According to r2SCAN with independent particles and HSE06's gap, where absorption reaches 1 per μm, ceria (CeO2) (at the r2SCAN geometry) (remark: by direct transitions alone, 0.17 eV above the indirect gap) has a computed E_g (optical) of 3.69 eV. As measured, CeO2 (Fm-3m) has a band gap of 3.15 eV.

According to r2SCAN with independent particles and HSE06's gap, where absorption reaches 1 per μm, MgO (at the r2SCAN geometry) has a computed E_g (optical) of 6.54 eV. In experiments on it, the band gap is 7.8 eV.

According to r2SCAN+rVV10 with independent particles and HSE06's gap, where absorption reaches 1 per μm, KSb in P21/c (on the r2SCAN+rVV10 structure) has a computed E_g (optical) of 1.35 eV. In experiments on it, the band gap is 0.9 eV.

According to r2SCAN with independent particles and HSE06's gap, where absorption reaches 1 per μm, sulvanite-type Cu3NbS4 (at the r2SCAN geometry) (remark: by direct transitions alone, 0.53 eV above the indirect gap) has a computed E_g (optical) of 3.16 eV.

According to r2SCAN+rVV10 with independent particles and HSE06's gap, where absorption reaches 1 per μm, tetragonal TlS in I4/mcm (using the r2SCAN-rVV10 relaxed structure) (remark: by direct transitions alone, 0.76 eV above the indirect gap) has a computed E_g (optical) of 1.83 eV. In experiments on it, the band gap is 0.9 eV.

At the r2SCAN with independent particles and HSE06's gap, where absorption reaches 1 per μm level, Ag2PdO2 in Immm (at the r2SCAN geometry) (remark: by direct transitions alone, 1.30 eV above the indirect gap) shows a computed E_g (optical) of 2.42 eV.

According to r2SCAN with independent particles and HSE06's gap, where absorption reaches 1 per μm, argyrodite-type Ag7AsS6 (at the r2SCAN geometry) has a computed E_g (optical) of 1.52 eV.

At the G0W0 and the Wannier-Mott model, for the lowest exciton, which may be dark or indirect level, ZnSe (at the r2SCAN geometry) (remark: with the binding by the Wannier–Mott model) shows a computed E_g (optical) of 2.73 eV. When ZnSe (F-43m) is measured, the band gap is 2.67 eV (zincblende).